First-principles data

compound  space group  case  functional  volume per atom [A^3/atom]  measured
tetragonal LuGaGe<sub>2</sub>  P4/mmm, tetragonal  -  r2SCAN meta-GGA  18.7  -
tetragonal Sc<sub>4</sub>SbTe<sub>3</sub>  I4/mmm, tetragonal  -  r2SCAN+rVV10  25.2  -
monoclinic Ag<sub>2</sub>HgSe<sub>2</sub>  C2/m, monoclinic  -  r2SCAN+rVV10  24.6  -
monoclinic LaPSe<sub>4</sub>  P2<sub>1</sub>/m, monoclinic  -  rev-vdW-DF2  28.4  -
FeSi-type CrSi  -  -  r2SCAN meta-GGA  12.3  volume 12.33 Å³/atom (diffraction)
monoclinic Sr<sub>3</sub>WO<sub>6</sub>  P2<sub>1</sub>/c, monoclinic  -  r2SCAN meta-GGA  14.8  -
hexagonal SrCoOSe  P6<sub>3</sub>mc, hexagonal  -  r2SCAN+rVV10  19.7  -
monoclinic Hg<sub>2</sub>CdSe<sub>3</sub>  Cc, monoclinic  -  r2SCAN+rVV10  28.8  -
orthorhombic Li<sub>4</sub>Ag<sub>3</sub>  Immm, orthorhombic  -  r2SCAN meta-GGA  15.9  -
Sm3Ir  Pnma  -  r2SCAN meta-GGA  28.5  -
cubic Ca<sub>6</sub>Sn<sub>2</sub>O  Fm-3m, cubic  -  r2SCAN+rVV10  26.1  -
orthorhombic BaCa<sub>2</sub>Pt  Cmcm, orthorhombic  -  r2SCAN+rVV10  34.5  -
USb  Pm-3m  -  r2SCAN meta-GGA  26.6  USb (Fm-3m): volume 29.66 Å³/atom (diffraction)
rhombohedral NaBa<sub>3</sub>TaO<sub>6</sub>  R-3c, rhombohedral  -  r2SCAN meta-GGA  16.6  -
tetragonal LaFeRhSi<sub>2</sub>  P4/nmm, tetragonal  -  r2SCAN meta-GGA  17.4  -
monoclinic Bi<sub>2</sub>P<sub>4</sub>O<sub>13</sub>  C2/c, monoclinic  -  r2SCAN+rVV10  13.6  volume 13.81 Å³/atom (diffraction)
rhombohedral Mg<sub>4</sub>Ag<sub>3</sub>Zn  R-3m, rhombohedral  -  r2SCAN meta-GGA  17.9  -
Ge3TeSe2  P3m1  -  HSEsol  23.6  -
cubic Si<sub>63</sub>C  P-43m, cubic  without spin polarization  r2SCAN meta-GGA  19.8  -
lautite (CuAsS)  Pnma, orthorhombic  -  r2SCAN meta-GGA  19.3  volume 19.35 Å³/atom (298 K, diffraction)
tetragonal ordered BeSn<sub>0.5</sub>Ge<sub>0.5</sub>P<sub>2</sub>  I-4, tetragonal  -  r2SCAN+rVV10  18.5  -
Fe3Co4Al  P4/mmm  -  r2SCAN meta-GGA  11.4  -
Ag4PbZn7In4Te16  I-4  -  HSEsol  31.3  -
tetragonal PrPdSb<sub>2</sub>  P4/nmm, tetragonal  -  r2SCAN meta-GGA  25.3  volume 24.59 Å³/atom (diffraction)